Computed values

* orthorhombic cobalt ditelluride: r2SCAN+rVV10 magnetization M 0.33 μB/atom
* BaSn3O4 (P-62c): DFT-HSE06 volume 19.5 Å³ per atom
* CaPbZn (P6₃mc): DFT-r2SCAN formation energy -0.49 eV/atom
* Bi₃In₅Se₁₂ (Ia3̄d): HSEsol theoretical band gap 1.90 eV
* boron nitride (P6̄m2): r2SCAN+rVV10 density ρ 2.34 g/cm3, cohesive energy (E_coh) 6.96 eV/atom; vs lab value: BN (cubic, F-43m): density = 3.47 g/cm³ (298 K); BN (phase not stated): cohesive energy = 6.68 eV per atom (heats of formation)
* AlTi4N3 (P63/mmc): DFT-PBEsol volume 11.1 Å³ per atom; vs lab value: volume = 11.33 Å³/atom (diffraction)
* Cu₇Ge (Fm3̄m), interstitial C: DFT-r2SCAN (remark: sensitive to the k-mesh) C–host binding energy for a single guest atom -3.04 eV
* Pb₂₇Sn₈Te₃₆Ti (Pmm2): r2SCAN+rVV10 magnetization M 0.03 μB/atom